First-principles data

At the PW91 level, PbSrHfNbO6 in #216 shows an electronic DOS in a window of about ±0.2 eV centered on the Fermi energy of 0.331 states/eV per atom.
At the DFT-PBE level, Ti2W5 in #69 (-0.75% [001] uniaxial strain) shows an electronic DOS in a window of about ±0.2 eV centered on the Fermi energy of 0.874 states/eV per atom.
At the DFT-PBE level, LaAlRu in Imma shows an electronic DOS in a window of about ±0.2 eV centered on the Fermi energy of 0.675 states/eV per atom.
According to DFT (LDA), Ni2WSn in Fm-3m (on the lattice of Ni2MnSn) has an electronic DOS in a window of about ±0.2 eV centered on the Fermi energy of 1.072 states/eV per atom, a mean Fermi velocity ⟨vF⟩ of 2.830 10⁵ m/s and a highest spin moment of any atom of 0.000 μB.
At the PBE+rVV10L level, TiB in #62 (+1% equibiaxial strain in (001), other strain components zero) shows an electronic DOS in a window of about ±0.2 eV centered on the Fermi energy of 0.496 states/eV per atom.
According to DFT-PBE, Au in Fm-3m (at 8 GPa) has an electronic DOS in a window of about ±0.2 eV centered on the Fermi energy of 0.281 states/eV per atom and a mean Fermi velocity ⟨vF⟩ of 13.53 10⁵ m/s.
According to DFT-PBE, ScNbGa2 in #25 has an electronic DOS in a window of about ±0.2 eV centered on the Fermi energy of 0.694 states/eV per atom and a mean Fermi velocity ⟨vF⟩ of 3.057 10⁵ m/s.
At the DFT-PBE level, Fe3RhN in #221 shows an electronic DOS in a window of about ±0.2 eV centered on the Fermi energy of 1.185 states/eV per atom, a spin polarisation near the Fermi level of -5.17 % and a highest spin moment of any atom of 2.145 μB.
According to BLYP, Pt2PdNiSi4 in Pm (+1.2% shear strain between [100] and [010]) has an electronic DOS in a window of about ±0.2 eV centered on the Fermi energy of 0.306 states/eV per atom, a total energy per atom referenced to zero strain of 0.350 meV atom⁻¹ and a τ_shear of 0.572 GPa.
According to DFT-PBEsol, NbWGe2 in #47 (pressurized to 3 GPa) has an electronic DOS in a window of about ±0.2 eV centered on the Fermi energy of 0.580 states/eV per atom and a mean Fermi velocity ⟨vF⟩ of 6.224 10⁵ m/s.
At the DFT-PBE level, Zr2VN3 in #187 shows an electronic DOS in a window of about ±0.2 eV centered on the Fermi energy of 0.626 states/eV per atom.
According to RPBE, TiN ((001) biaxial strain, ε = -1%) has an electronic DOS in a window of about ±0.2 eV centered on the Fermi energy of 0.428 states/eV per atom, a mean Fermi velocity ⟨vF⟩ of 6.980 10⁵ m/s, a total energy per atom referenced to zero strain of 4.080 meV atom⁻¹ and an avg. in-plane stress (+ = tension) of -6.732 GPa.
According to LAK, IrMn in #123 (+3% [110] uniaxial strain) has an electronic DOS in a window of about ±0.2 eV centered on the Fermi energy of 0.712 states/eV per atom, a mean Fermi velocity ⟨vF⟩ of 5.338 10⁵ m/s and a spin polarisation near the Fermi level of 25.81 %.
At the DFT-PBE level, θ-Ga2Cu in P4/mmm shows an electronic DOS in a window of about ±0.2 eV centered on the Fermi energy of 0.353 states/eV per atom and a mean Fermi velocity ⟨vF⟩ of 10.68 10⁵ m/s.
At the rev-vdW-DF2 level, NbReS2Se2 in #187 (-2% [1-100] uniaxial strain) shows an electronic DOS in a window of about ±0.2 eV centered on the Fermi energy of 0.758 states/eV per atom, a total energy per atom referenced to zero strain of 2.845 meV atom⁻¹ and a uniaxial tensile stress (negative in compression) of -1.994 GPa.
At the rev-vdW-DF2 level, MoAs2 in #139 shows an electronic DOS in a window of about ±0.2 eV centered on the Fermi energy of 0.700 states/eV per atom and a mean Fermi velocity ⟨vF⟩ of 5.315 10⁵ m/s.
At the DFT-PBE level, HfCo2 in #227 (at the lattice parameters of TiCo2) shows an electronic DOS in a window of about ±0.2 eV centered on the Fermi energy of 1.146 states/eV per atom and a highest spin moment of any atom of 0.000 μB.
At the DFT-PBE level, Pb2NbRuO6 in #123 shows an electronic DOS in a window of about ±0.2 eV centered on the Fermi energy of 0.277 states/eV per atom, a spin polarisation near the Fermi level of -53.25 %, a shear modulus (VRH average) of 62.49 GPa, an aggregate Young's modulus Y (VRH) of 167.3 GPa, a c11 of 295.0 GPa and a c12 of 124.3 GPa.
According to DFT-PBE, LiAuB2C2 in #164 has an electronic DOS in a window of about ±0.2 eV centered on the Fermi energy of 0.253 states/eV per atom.
According to DFT (LDA), In2Ga in #189 (remark: doubtful) has an electronic DOS in a window of about ±0.2 eV centered on the Fermi energy of 0.385 states/eV per atom.
According to WC, Zr4Al2CN in #164 has an electronic DOS in a window of about ±0.2 eV centered on the Fermi energy of 0.377 states/eV per atom.
At the DFT-PBEsol level, LaNiBN in #129 shows an electronic DOS in a window of about ±0.2 eV centered on the Fermi energy of 0.413 states/eV per atom.
At the DFT-PBEsol level, LaSc in #123 ((001) biaxial strain, ε = +2%) shows an electronic DOS in a window of about ±0.2 eV centered on the Fermi energy of 1.120 states/eV per atom and a mean Fermi velocity ⟨vF⟩ of 3.996 10⁵ m/s.
According to DFT-PBEsol, InS in #186 (remark: doubtful) has an electronic DOS in a window of about ±0.2 eV centered on the Fermi energy of 0.374 states/eV per atom.
At the RPBE level, Co2CrSi Heusler alloy shows an electronic DOS in a window of about ±0.2 eV centered on the Fermi energy of 0.541 states/eV per atom, a mean Fermi velocity ⟨vF⟩ of 2.021 10⁵ m/s, a spin polarisation near the Fermi level of 99.95 % and a highest spin moment of any atom of 1.973 μB.
According to DFT-PBEsol, L12 Ni3Al has an electronic DOS in a window of about ±0.2 eV centered on the Fermi energy of 0.903 states/eV per atom, a mean Fermi velocity ⟨vF⟩ of 2.339 10⁵ m/s, a spin polarisation near the Fermi level of -42.87 % and a highest spin moment of any atom of 0.263 μB. Experiment gives it an ordered moment of 0.075 μB (cubic Cu3Au type (L1_2), for Ni, magnetisation).
At the DFT-r2SCAN level, a freestanding sheet of CuGaAsCl (at the lattice parameters of CuScAsCl) shows an electronic DOS in a window of about ±0.2 eV centered on the Fermi energy of 0.566 states/eV per atom.
According to DFT-PBEsol, RhPt2 in #164 (+2.25% equibiaxial strain in (0001), other strain components zero) has an electronic DOS in a window of about ±0.2 eV centered on the Fermi energy of 2.013 states/eV per atom and a mean Fermi velocity ⟨vF⟩ of 3.352 10⁵ m/s.
According to DFT-PBE, AuPdIn in #194 (at the lattice parameters of AuCuIn) has an electronic DOS in a window of about ±0.2 eV centered on the Fermi energy of 0.312 states/eV per atom.
At the DFT-PBE level, SrSnO2S in #123 (pressurized to 3 GPa) (remark: doubtful) shows an electronic DOS in a window of about ±0.2 eV centered on the Fermi energy of 0.042 states/eV per atom.
According to DFT-PBEsol, AlCo2Ni in #11 (at the lattice parameters of IrCo2Ni) has an electronic DOS in a window of about ±0.2 eV centered on the Fermi energy of 0.914 states/eV per atom, a spin polarisation near the Fermi level of -40.07 % and a highest spin moment of any atom of 1.364 μB.
At the DFT (LDA) level, TcO3 in Pm-3m (remark: doubtful) shows an electronic DOS in a window of about ±0.2 eV centered on the Fermi energy of 0.241 states/eV per atom.